Calculated properties

## TaNb4CN4 (space group P-6m2, No. 187)
HSE12s+SOC results
cell volume per atom: 10.7 Å^3/atom

## AlNi4Y (space group Cmmm, No. 65)
PET-OMat-S (machine-learned potential) results
cell volume per atom: 14.1 Å^3/atom

## Ca4Po3Te (space group Pm-3m, No. 221)
DFT (PBEsol) results
cell volume per atom: 33.0 Å^3/atom

## ZnMoPt6 (space group P4/mmm)
optB86b-vdW results
cell volume per atom: 15.1 Å^3/atom

## ZnNi2Y (space group R-3m, No. 166)
HSE06 hybrid DFT results
cell volume per atom: 16.4 Å^3/atom

## C40 CrSi2 (space group P6222), at 5 GPa
r2SCAN meta-GGA results
cell volume per atom: 11.3 Å^3/atom
experimental value: CrSi2 (P6422) at ambient pressure: volume 12.02 Å³/atom (diffraction)

## FePt2Cd (space group P4/mmm)
SOGGA results
cell volume per atom: 14.9 Å^3/atom

## Zr4PdPt (space group P4/mmm)
r2SCAN meta-GGA results
cell volume per atom: 20.0 Å^3/atom

## Li3Sb (space group Pm-3n)
DFT (PBEsol) results
cell volume per atom: 17.5 Å^3/atom
experimental value: Li3Sb (Fm-3m): volume 17.75 Å³/atom (diffraction)

## Bi4P2Se3S (space group Cm, No. 8)
PET-OMAD-S (machine-learned potential) results
cell volume per atom: 25.4 Å^3/atom

## CrMoV2 (space group Fm-3m, No. 225), ε_[110] = +0.75%, uniaxial
DFT (PBEsol) results
cell volume per atom: 13.0 Å^3/atom

## Sn2AlAg3Sr6 (space group C2, No. 5), ε_[001] = +1%, uniaxial
SevenNet-0 (machine-learned potential) results
cell volume per atom: 34.5 Å^3/atom

## LaAgSi (space group I41md)
DFT (PBEsol) results
cell volume per atom: 23.0 Å^3/atom

## Al2Ga4PSb5 (space group P3m1, No. 156)
DFT-LDA results
cell volume per atom: 26.8 Å^3/atom

## AlGaAs2 (space group R-3m, No. 166)
SOGGA results
cell volume per atom: 18.2 Å^3/atom

## Nb6CN5 (space group P-3m1)
r2SCAN meta-GGA results
cell volume per atom: 10.8 Å^3/atom

## RuMnW2 (space group Fm-3m, No. 225)
PET-OMat-S (machine-learned potential) results
cell volume per atom: 14.5 Å^3/atom

## Mg2Nb2O7 (space group C2/m)
DFT (PBEsol) results
cell volume per atom: 13.5 Å^3/atom

## TaHfVC3 (space group Imm2, No. 44)
PET-OMAD-S (machine-learned potential) results
cell volume per atom: 10.7 Å^3/atom

## alpha′-Ag3In (space group Pm-3m), +1% uniaxial strain along [111]
AM05 results
remark: doubtful: the k-mesh, or the interpolation on it, may be too coarse
cell volume per atom: 17.8 Å^3/atom
experimental value: unstrained Ag3In (Pm-3m): volume 17.79 Å³/atom (diffraction)

## CdZnBa4 (space group Cmmm, No. 65), biaxially strained by -1.5% in the (001) plane
r2SCAN+SOC results
cell volume per atom: 44.7 Å^3/atom

## Hg2Mg2STe3 (space group Pmm2, No. 25)
DFT (PBEsol) results
cell volume per atom: 31.2 Å^3/atom

## KCsTe (space group F-43m, No. 216)
r2SCAN+D3(BJ) results
cell volume per atom: 52.1 Å^3/atom

## La2O (space group P6_3mc, No. 186)
MS-PBEl results
cell volume per atom: 25.8 Å^3/atom

## fluorite-type CoSi2
LAK results
cell volume per atom: 12.7 Å^3/atom
experimental value: volume 12.87 Å³/atom (diffraction)

## Sn3OsFe2Nb3Li3 (space group Imm2, No. 44)
HSE06 hybrid DFT results
cell volume per atom: 14.6 Å^3/atom

## HfPbO3 (space group Ima2, No. 46)
r2SCAN meta-GGA results
cell volume per atom: 15.2 Å^3/atom
experimental value: HfPbO3 (Pbam): volume 14.10 Å³/atom (100 K, diffraction)

## ScErO2 (space group R-3m, No. 166)
r2SCAN meta-GGA results
cell volume per atom: 16.6 Å^3/atom

## TiNiGe (space group P-62m)
DFT-LDA results
cell volume per atom: 13.2 Å^3/atom

## Sn2SiGe5 (space group Cm, No. 8), biaxially strained by +2% in the (001) plane
r2SCAN meta-GGA results
cell volume per atom: 25.9 Å^3/atom

## Ba2NF (space group R-3m, No. 166)
r2SCAN meta-GGA results
cell volume per atom: 22.9 Å^3/atom

## Al4Ga4NAs7 (space group R3m, No. 160)
DFT (PBEsol) results
cell volume per atom: 21.3 Å^3/atom